Calculations on Ti2PBr in P-6m2 with LDA yield a computed E<sub>g</sub> of 0.00 eV. Calculations on a nanosheet of WTeSe with rev-vdW-DF2 yield an E<sub>vac</sub> − E<sub>CBM</sub> of 3.56 eV. With MACE-MPA-0 (machine-learned potential), we obtain for Hf<sub>2</sub>CN in R-3m, no. 166 (-0.5% biaxial strain in the (0001) plane) a strain energy E<sub>s</sub> of 1.138 meV/atom and a mean biaxial stress (tension positive) of -3.066 GPa. With vdW-DF-C09, we obtain for NaLaVO<sub>4</sub> in I4mm, no. 107 (+3.6% shear strain between [001] and [100]) a net magnetic moment μ of 0.11 μ_B/atom. With PET-OMat-S (machine-learned potential), we obtain for AuCuSn2 in Pmma a bulk modulus of 72 GPa. Calculations on LaZn<sub>3</sub>Si<sub>2</sub> in P6/mmm, no. 191 with SevenNet-l3i5 (machine-learned potential) (remark: without LO-TO splitting) yield a highest phonon wavenumber at q = 0 (without LO–TO splitting) of 315 cm⁻¹. Measurements on ZnCO3 (R-3c) find a volume of 9.39 Å³/atom (diffraction). With MACE-MPA-0 (machine-learned potential), we obtain for smithsonite (ZnCO3) in R-3c a V/N of 9.9 Å3/atom. In the lab, Mg0.25Zn0.75O (alloy, wurtzite, P63mc) shows a band gap of 3.8 eV (film, 300 K, optical absorption). Calculations on ordered Mg<sub>0.25</sub>Zn<sub>0.75</sub>O in P3m1, no. 156 (-2.4% biaxial strain in the (0001) plane) with PBE+D3(BJ) yield a computed E<sub>g</sub> of 1.36 eV. Calculations on ordered Ti<sub>3</sub>Ga<sub>0.5</sub>Al<sub>0.5</sub>C in P4/mmm, no. 123 with PET-OMat-S (machine-learned potential) yield a formation energy per atom of -0.64 eV per atom. Calculations on a sheet of BaBi2Te4 with LDA yield an E<sub>vac</sub> − E<sub>CBM</sub> of 4.67 eV. With MACE-MPA-0+D3(BJ) (machine-learned potential), we obtain for KGdSeTe in R3m, no. 160 a V/N of 31.8 Å3/atom. Calculations on WMoS4 in P-6m2 with rev-vdW-DF2 yield a min. optical phonon freq. at Γ (imag. as negative) of 28.73 cm⁻¹. Calculations on Ir<sub>2</sub>B<sub>3</sub> in C2/m, no. 12 with r2SCAN yield a lattice constant a of 10.44 Å, a length of lattice vector b of 3.165 Å, a lattice parameter c of 6.142 Å, a mass per unit volume of 13.65 g/cm³, an average nearest-neighbor distance of 2.010 Å and a conventional unit cell angle β of 90.33 °. With r2SCAN, we obtain for Pb<sub>2</sub>ZrSnO<sub>6</sub> in Pmm2, no. 25 (+1.5% uniaxial strain along [100], other dimensions held) (remark: doubtful) a harmonic average of the effective mass of holes over crystal directions of 1.703 mₑ. Calculations on CoNi<sub>2</sub>Fe in I-4m2, no. 119 with PBEsol yield a formation energy per atom of -0.02 eV per atom. With PET-MAD-S 1.6 (machine-learned potential), we obtain for ordered Cs<sub>0.5</sub>Rb<sub>0.5</sub>Cl in P4/mmm, no. 123 a G<sub>VRH</sub> of 10.04 GPa, a VRH Young's modulus of 25.41 GPa, a single-crystal elastic constant C11 of 40.37 GPa, a single-crystal elastic constant C12 of 7.95 GPa, a single-crystal elastic constant C13 of 6.38 GPa and a single-crystal elastic constant C33 of 40.36 GPa. With rev-vdW-DF2, we obtain for WMo3S8 in Pmm2 (remark: doubtful) a CBM effective mass of 0.73 mₑ. With r2SCAN, we obtain for K5NaS3 in P-62m (remark: doubtful) a harmonic average of the effective mass of holes over crystal directions of 1.022 mₑ. With LDA, we obtain for BiSbSe<sub>2</sub>Te in R3m, no. 160 (-1.5% biaxial strain in the (0001) plane) a V/N of 27.8 Å3/atom. Calculations on Ga<sub>2</sub>O<sub>2</sub>Se in I4/mmm, no. 139 with HSE06 yield a computed E<sub>g</sub> of 0.00 eV. With LDA, we obtain for B<sub>3</sub>N<sub>2</sub>As in C2/m, no. 12 a V/N of 9.6 Å3/atom. With r2SCAN, we obtain for Li<sub>2</sub>Mn<sub>3</sub>GaO<sub>8</sub> in R-3m, no. 166 (at 4 GPa) a lattice constant a of 5.655 Å, a lattice parameter c of 14.22 Å, a mass per unit volume of 4.763 g/cm³, an average nearest-neighbor distance of 1.904 Å, a minimum distance from Ga to its nearest neighbors of 1.969 Å and a first-shell Ga bond distance (max.) of 1.969 Å. With PBE, we obtain for CaMgF<sub>4</sub> in Pmn2<sub>1</sub>, no. 31 a V/N of 11.7 Å3/atom. Calculations on strontium titanium oxide in P6<sub>3</sub>/mmc, no. 194 (+1% uniaxial strain along [1-100]) with rigid-ion Morse (force field) yield a strain energy E<sub>s</sub> of 0.791 meV/atom and a uniaxial normal stress (compression negative) of 2.041 GPa.